Compound, Symmetry, Theory, Remark, E_form [eV per atom], experiment
ZrInSe, #129, WC, doubtful: it includes the strain energy of another functional's geometry, -0.83, -
Mg₂LaZn₃, #191, PET-OMat-S (machine-learned potential), -, -0.21, -
BaSrH3Br, C2/m, r2SCAN+D3(BJ), -, -1.22, -
AsRhF₆, #148, PBEsol, -, -1.73, -
MgAgSn, P63/mmc, optB86b-vdW, -, -0.09, -
Li₂AcInSe₃S, #8, HSE06, -, -1.48, -
Cs₂TlInCl₄, #10, PET-OMat-S (machine-learned potential), -, -1.58, -
LiAgIn₂Se₃Te, #1, LDA, doubtful: it includes the strain energy of another functional's geometry, -0.53, -
Ca2DyS3, P-3m1, PBEsol, -, -2.23, -
B₅N₂As₃, #44, rev-vdW-DF2, doubtful: it includes the strain energy of another functional's geometry, -0.05, -
La₂ZrNbGe₂, #71, r²SCAN, -, -0.67, -
Ba₂CuZnAl₂, #187, optB88-vdW, -, -0.24, -
Re2MoS5Se, Cm, r²SCAN, doubtful: it includes the strain energy of another functional's geometry, -0.58, -
TiCrRu₅Ir, #38, HSE06, -, -0.01, -
Rh₂Ni₄AlGe₅, #139, r2SCAN+rVV10, -, -0.20, -
HfPd, #11, MACE-MPA-0 (machine-learned potential), -, -0.69, "HfPd (Cmcm): formation enthalpy = -134.8 kJ/mol, or -0.6986 eV/atom (high-temperature mixing calorimetry at 1400 K)"